ZrNiAl in P6̄2m ((0001) in-plane biaxial strain of -4.5%) was studied in PBEsol, where its average volume per atom equals 15.4 Å³/atom.
Within GFN1-xTB (tight binding), CSi2 in P3m1 is found to have an average volume per atom of 14.3 Å³/atom.
Within PBE, WC-type molybdenum mononitride in P6̄m2 is found to have an average volume per atom of 10.2 Å³/atom. In the lab, MoN (P63mc) shows a volume of 10.01 Å³/atom (diffraction).
Nb₂MoVSe₈ in Pm was studied in revTPSS (remark: doubtful), where its density of states within about 0.4 eV of the Fermi energy equals 0.697 states/eV per atom.
Within PBE, GeSiO₄ in Cmmm ([010] axis strained uniaxially by +3%) is found to have a static dielectric constant of 18.3.
Pt in Fm-3m was studied in PBE, where its stiffness matrix element C44 equals 65.23 GPa, its Poisson's ratio (Hill) equals 0.396, its vL (polycrystal) equals 3.950 km s⁻¹, its shear sound speed (polycrystalline) equals 1.637 km s⁻¹ and its Debye temperature ΘD from the average sound velocity equals 220.6 K. In experiments on it, the C44 is 76 GPa (fcc), the Poisson's ratio is 0.39 (298 K, annealed), the longitudinal speed of sound is 3.96 km/s (298 K), the transverse speed of sound is 1.67 km/s (298 K) and the Debye temperature is 234 K (0 K).
ScInYN₃ in P3̄m1 was studied in PBE, where its average volume per atom equals 13.1 Å³/atom.
Sr₃Zr₂HfO₉ in P3̄m1 was studied in revTPSS, where its calculated Eg^dir equals 3.728 eV.
Within MACE-MPA-0+D3(BJ) (machine-learned potential), In3P2As in I-4m2 is found to have a lowest zone-centre optic mode frequency (negative when imaginary) of 58.28 cm^-1.
Within revTPSS, IrCo₃ in P6̄m2 ((0001) in-plane biaxial strain of +1%) is found to have a magnetization M of 1.36 μB/atom.
Within AM05, HfSnO₄ in Cmmm ((100) in-plane biaxial strain of +1.6%) is found to have an average volume per atom of 12.9 Å³/atom.
Within PBE, strontium stannate in Pm3̄m (cell parameters taken from SrTiO₃) is found to have a calculated E_gap of 2.68 eV. In experiments on unstrained SrSnO3 (orthorhombic perovskite, Pnma), the band gap is 4.27 eV (indirect).
WMoN₂ in Pmc2₁ was studied in PBEsol, where its bulk modulus K equals 380 GPa.
RuNbO4 in Cmmm (at 5 GPa) was studied in r2SCAN, where its magnetization M equals 0.18 μB/atom.
Within AM05, AuCr₂FeO₄ in C2/m is found to have a magnetization M of 1.13 μB/atom.
Within PBEsol, CoZnSiO4 in Imma (+1% biaxial strain in the (100) plane) is found to have an average volume per atom of 9.8 Å³/atom.